DFT results

Task: estimate the r2SCAN+U ΔSCF, scaled to measurement result for Ba₂Ca₃N₆Si₂ (space group P1̄) (site: Ca3).
Answer: lowest Ce³⁺ 4f–5d absorption energy 1.65 eV

Task: estimate the DFT-r2SCAN result for the (110) Ga₂MgMn surface (space group P4/mmm).
Answer: workfunction 3.96 eV

Task: estimate the DFT-PBEsol result for TcPd6Au (space group C2/m).
Answer: density 13.18 g/cm³ and Fermi-level density of states 1.18 per eV per atom

Task: estimate the DFT-r2SCAN result for Ni3Pd (space group P4/mmm).
Answer: maximum on-site magnetic moment 0.86 Bohr magnetons, magnetization 0.64 T, abs(P(E_F)) 75 % and magnetic energy difference ΔE = E_other − E_FM (lowest-energy other order) 18 meV per magnetic atom
In the lab, Ni0.75Pd0.25 (alloy, Fm-3m) shows a saturation moment per atom of 0.59 μB.

Task: estimate the DFT-HSE06 result for Li2Mg3ZrO6 (space group Fddd).
Answer: mean atomic volume 9.7 Å³ per atom

Task: estimate the DFT-r2SCAN result for Mg₃Mo₄N₈ (space group P6₃/mmc).
Answer: density 6.14 g/cm³, energy above the lowest-energy combination of other phases 99 meV/atom, E_coh 5.24 eV per atom and Fermi-level density of states 0.29 per eV per atom

Task: estimate the DFT-r2SCAN result for Ge₆Os₇Sc₄ (space group Im3̄m).
Answer: mean atomic volume 15.8 Å³ per atom

Task: estimate the r2SCAN+rVV10 result for Mg₂Sb₂Sr₇Te₆ (space group P3̄m1).
Answer: modulus of elasticity in shear 24 GPa and Young's modulus 59 GPa

Q: What does DFT-HSE06 give for SnGe6Si (space group I-42m)?
A: The calculated E_g is 0.55 eV.

Q: What does DFT-r2SCAN give for tricadmium silicate (Cd₃SiO₅) (space group R3m)?
A: The density is 6.32 g/cm³, the energy above the lowest-energy combination of other phases is 60 meV/atom and the E_coh is 4.28 eV per atom.

Q: What does DFT-r2SCAN give for PdY₃ (space group Pnma)?
A: The maximum on-site magnetic moment is 0.07 Bohr magnetons, the magnetization is 0.07 T and the abs(P(E_F)) is 7 %.

Q: What does DFT-r2SCAN give for chalcopyrite copper aluminum sulfide?
A: The calculated E_g is 2.29 eV.
Experimentally, CuAlS2 (I-42d) has a band gap of 3.6 eV (chalcopyrite).

Task: estimate the HSE06 with spin-orbit coupling result for As₄B₃Ga (space group I4̄2m).
Answer: HSE06 direct–fundamental gap difference including SOC 0.15 eV and spin–orbit lowering of the HSE06 gap E_g 0.09 eV

Q: What does RPBE against the same mixture give for Hf2GeSi3 (space group Pmmn) (compare: mixture)?
A: The RPBE reaction energy for formation from the competing phases is 24 meV/atom.

Task: estimate the DFT-HSE06 result for KN₂V (space group C2/c).
Answer: calculated direct gap E_g^dir 1.99 eV

Task: estimate the DFT-r2SCAN result for IrRu₂W (space group Pmm2).
Answer: density 16.91 g/cm³, energy above the lowest-energy combination of other phases 72 meV/atom, E_coh 7.09 eV per atom and Fermi-level density of states 0.58 per eV per atom

Task: estimate the vdW-DF-cx result for LuTe2 (space group P-3m1).
Answer: formation energy per atom -0.93 eV per atom

Q: What does r2SCAN+rVV10 give for Cd₃₀S₁₁Se₂₁Sn (space group Cm)?
A: The mean atomic volume is 27.2 Å³ per atom.

Task: estimate the DFT-r2SCAN result for the (203̄) Al₇Pt₄Y₃ surface (space group C2/m).
Answer: surface energy per unit area 1.46 J/m2

Task: estimate the DFT-r2SCAN result for Pt₆₃Th (space group Fm3̄m).
Answer: density 20.95 g/cm³, energy above the lowest-energy combination of other phases 30 meV/atom, E_coh 5.74 eV per atom and Fermi-level density of states 1.61 per eV per atom

Q: What does DFT-r2SCAN give for Ge₆NiSc₂ (space group Cmmm)?
A: The compression modulus is 93 GPa.

Q: What does RPBE give for the (111) Cu3Au-type CrPt₃ surface (slab: large)?
A: The RPBE-calculated hydrogen adsorption energy ΔE_H* is -0.41 eV, the CO adsorption energy using the revised PBE functional of Hammer, Hansen and Nørskov is -1.37 eV and the energy of adsorption of H minus that of CO using the Hammer–Hansen–Nørskov revised PBE (RPBE) functional is 0.96 eV.

Task: estimate the DFT-HSE06 result for AlNOZn (space group P2₁/c).
Answer: calculated direct gap E_g^dir 3.53 eV

Q: What does DFT-r2SCAN give for Ga₂₀Nb₄O₄₀Si (space group C2/m)?
A: The density is 5.53 g/cm³, the energy above the lowest-energy combination of other phases is 32 meV/atom and the E_coh is 5.32 eV per atom.